Computed values

Within r2SCAN+rVV10, Zn₃Ir₂Ni₈Sr₆NaSi₂ (space group P3̄m1) is found to have a modulus of rigidity (G) of 20 GPa and an E of 51 GPa.
TiRhGdO₅ (space group Pbam) was studied in r2SCAN+U, where its ΔEf equals -2.80 eV/atom.
GdHf₁₆VC₉N₃₆ (space group P3) was studied in r2SCAN meta-GGA, where its bulk modulus K equals 171 GPa.
Within r2SCAN meta-GGA, a Ta₂NaN₃(011̄2) slab (space group P3̄m1) is found to have an E_surf of 0.97 J m⁻².
Ta2CoAl3 (space group R-3m) was studied in r2SCAN meta-GGA, where its ΔEf equals -0.43 eV/atom.
Within HSE06 hybrid DFT, NiLuAs (space group F4̄3m) is found to have a calculated minimum direct band gap of 1.43 eV and a calculated Eg (with SOC) of 0.67 eV.
Within HSE06 hybrid DFT, AlCdAg₂CsS₄ (space group P2/c) is found to have a calculated band gap of 3.27 eV.
Within r2SCAN meta-GGA, Rh₃Co₃SrAs₄ (space group P6̄m2) is found to have a total magnetic moment per atom of 0.00 Bohr magnetons per atom.
HgCa₁₆Ba₇Br₄₈ (space group P31m) was studied in r2SCAN0, where its ΔEf equals -2.37 eV/atom.
a dipotassium molybdate(001) slab (space group C2/m) was studied in r2SCAN meta-GGA, where its E_surf equals 0.25 J m⁻².
Within r2SCAN meta-GGA, a Co₁₅Ge₂Si₃(115) slab (space group P4/mmm) is found to have a r²SCAN ΔE_ads(O) of -0.46 eV.
a NiCo₂Si₆(101) slab (space group Immm) (no spin) was studied in r2SCAN meta-GGA, where its E_surf equals 1.59 J m⁻².
a Sn₂In₄Hg₂SeS₁₁(010) slab (space group C2/m) was studied in r2SCAN+rVV10, where its E_surf equals 0.51 J m⁻².
SrPbSeS (space group P4/mmm) was studied in G0W0 with the Wannier-Mott model (from r2SCAN) (remark: with the binding by the Wannier-Mott model), where its calculated optical gap E_opt from G_0W_0 plus the Bethe-Salpeter equation equals 1.56 eV and its lowest zero-momentum exciton energy EX (G0W0/BSE) equals 1.56 eV.
MoNb₃Te₂ (space group P4mm) was studied in rev-vdW-DF2, where its cell volume per atom equals 21.1 A^3/atom.
an Os₅TaTi₃Ge(103) slab (space group P2₁/m) was studied in r2SCAN meta-GGA, where its E_surf equals 2.63 J m⁻².
Within HSE06 hybrid DFT, WMoSe2S2 (space group P-6m2) is found to have a calculated minimum direct band gap of 0.88 eV and a calculated Eg (with SOC) of 0.59 eV. Measurements on WMoSe2S2 (alloy, P63/mmc) find an optical gap of 1.74 eV (nanostructure, UV-Vis absorbance).
LiAsTeO₆ (space group P4₂nm) was studied in r2SCAN meta-GGA, where its ε_elec from r2SCAN equals 4.23.
Within r2SCAN+rVV10, BaGeB₂O₆ (space group R3̄c) is found to have a cell volume per atom of 11.6 A^3/atom.
AlRuLu₂ (space group Amm2) was studied in r2SCAN meta-GGA, where its modulus of rigidity (G) equals 32 GPa and its E equals 85 GPa.
Within r2SCAN meta-GGA, AlLiAs (space group P3̄m1) is found to have a crystallographic density Dx of 3.07 g cm⁻³ and an E_compound − E_competing phases of 51 meV atom⁻¹.
LiSAF (space group P3̄1c) was studied in HSE06 hybrid DFT, where its calculated band gap equals 9.75 eV. Experimentally, it has an optical gap of 10.4 eV (optical absorption edge).
AgGeNH₃I₃ (space group Cc) was studied in HSE06 hybrid DFT, where its ΔEf equals -0.37 eV/atom.
TaCs₄AsS₃ (space group P1) was studied in HSE06+D3, where its cell volume per atom equals 34.9 A^3/atom.
a Cu₄MgSc(100) slab (space group F4̄3m) was studied in r2SCAN meta-GGA, where its E_surf equals 1.62 J m⁻².
Ru₂Mg₇O₉ (space group P3̄1m) was studied in r2SCAN meta-GGA, where its bulk modulus K equals 183 GPa.
AlInS₂ (space group I4/mcm) was studied in r2SCAN+rVV10, where its crystallographic density Dx equals 3.76 g cm⁻³, its E_compound − E_competing phases equals 80 meV atom⁻¹ and its atomization energy per atom equals 4.06 eV/atom.
A neutral missing Si atom (V_Si) in 4H-silicon carbide was studied in r2SCAN meta-GGA, where its change in total cell magnetization due to one vacancy equals 0.00 μB.
ZrY₂Ca₂KSb₂Te₂Cl (space group P4/nmm) was studied in DFT-LDA, where its cell volume per atom equals 27.6 A^3/atom.
Within r2SCAN meta-GGA, AlLaBaO₄ (space group P2₁2₁2₁) is found to have a modulus of rigidity (G) of 56 GPa and an E of 143 GPa.
Within GGA-PBEsol, Be₄Pd₅P (space group P4/mmm) is found to have a cell volume per atom of 12.5 A^3/atom.
Within r2SCAN meta-GGA, an Al₂Pt₃Pd₂(141) slab (space group Ibam) is found to have an E_surf of 1.76 J m⁻².